Simulation summary

formula	symmetry	system	theory	result	experiment
cubic In3GaN4	P-43m	+2.4% biaxial strain in the (110) plane	GFN1-xTB (tight binding)	V/N 16.5 A^3/atom	-
cubic Si3N4	-	-	HSE06@PBE	calculated minimum direct energy gap 4.769 eV	band gap = 4.8 eV (cubic spinel, powder, soft X-ray absorption and emission spectroscopy)
cubic TaPt3	Pm-3m	-	MACE-MPA-0 (machine-learned potential)	lowest Γ-point phonon frequency excluding acoustic modes (imaginary reported as negative) 85.89 cm⁻¹	-
LuIn2Ga	P4/mmm	+0.8% uniaxial strain along [100]	DFT (PBEsol)	DOS within ~0.2 eV of EF 0.397 states/eV per atom; Fermi velocity averaged over the Fermi surface 7.497 10⁵ m/s; longitudinal stress in uniaxial tension (+) or compression (−) 0.608 GPa	-